Calculated properties

crystal & symmetry & system & measured & functional & remark & volume [Å³/atom] \\
\hline
famatinite-type Cu$_3$AsSe$_4$ & - & - & - & r²SCAN & - & 21 \\
HfZr$_4$CN$_4$ & Imm2 & - & - & PET-OMAD-S (machine-learned potential) & - & 12 \\
GaAl$_3$PSbAs$_2$ & Amm2 & biaxial ε$_∥$ = +2.4%, (001) plane & - & GFN1-xTB (tight binding) & - & 23 \\
KCu$_2$TaSe$_4$ & Ama2 & biaxial ε$_∥$ = -1%, (010) plane & unstrained KCu2TaSe4 (Ama2): volume = 25.52 Å³/atom (diffraction) & r²SCAN & - & 26 \\
InAl$_2$P$_2$As & P3m1 & - & - & optB88-vdW & - & 23 \\
SbBN2 & P-6m2 & - & - & LDA & - & 12 \\
HfZrO4 & I41/a & - & - & rev-vdW-DF2 & - & 11 \\
KAgAlF5 & Pmmm & - & - & GGA-PBEsol & - & 15 \\
CeZrNi4 & F-43m & - & - & PET-OMat-S (machine-learned potential) & - & 15 \\
hexagonal BN & - & +0.8% uniaxial strain parallel to [11-20] & unstrained BN (P63/mmc): volume = 9.04 Å³/atom (diffraction) & LDA & - & 9 \\
Cd$_4$SSe$_2$Te & P3m1 & biaxial ε$_∥$ = +0.75%, (0001) plane & - & r²SCAN & - & 30 \\
cubic RbPbCl$_3$ & - & at 2 GPa & - & r²SCAN & - & 34 \\
Cs$_2$SeBrF$_6$ & Fm-3m & - & - & r²SCAN & - & 22 \\
Sc$_2$GaAlO$_6$ & R3 & - & - & SevenNet-l3i5 (machine-learned potential) & - & 11 \\
Gd$_2$Ni$_{21}$C$_6$ & Fm-3m & - & - & PBE+U & - & 10 \\
NbMo$_2$TaS$_8$ & P-6m2 & at 2 GPa & - & GFN1-xTB (tight binding) & - & 17 \\
IrO2 & P42/mnm & +2% uniaxial strain along [001] & unstrained IrO2 (P42/mnm): volume = 10.68 Å³/atom (diffraction) & r²SCAN & - & 11 \\
alpha-quartz SiO$_2$ & - & - & volume = 12.58 Å³/atom (diffraction) & CHGNet 0.3.0 (machine-learned potential) & - & 14 \\
In$_4$P$_3$As & Pmm2 & - & - & LDA & - & 25 \\
CoPd & P-6m2 & - & - & GGA-PBE & - & 13 \\
RuCoIrSi$_6$ & P3m1 & - & - & PET-OMat-S (machine-learned potential) & - & 15 \\
Ba$_2$SnTiO$_6$ & P4/mmm & - & - & rigid-ion Morse (force field) & - & 13 \\
Ge3SSeTe & Cm, monoclinic & uniaxial strain ε = +0.8% along [001] & - & GGA-PBE & - & 25 \\
CrFeHgZn & P4mm & at 6 GPa & - & GGA-PBEsol & not the ground state & 14 \\
W$_2$SO$_9$ & Cmmm & at 3 GPa & - & SevenNet-l3i5 (machine-learned potential) & - & 13 \\
MgH2SO5 & C2/c & - & volume = 9.89 Å³/atom (diffraction) & GGA-PBEsol & - & 10 \\
Re3Ru5 & Pmm2 & - & - & GGA-PBEsol & - & 14 \\
Ga2AlSbAs2 & I-4m2 & - & - & PET-OMAD-S (machine-learned potential) & - & 25 \\
PtSeTe & P3m1 & - & - & rev-vdW-DF2 & - & 23 \\
SiC7 & P-43m & +0.8% biaxial strain in the (001) plane & - & GGA-PBE & - & 7 \\
AlGa$_2$P$_3$ & I-4m2 & - & - & GFN1-xTB (tight binding) & - & 22 \\
CdZnSe2 & P-3m1 & - & - & optB88-vdW & - & 25 \\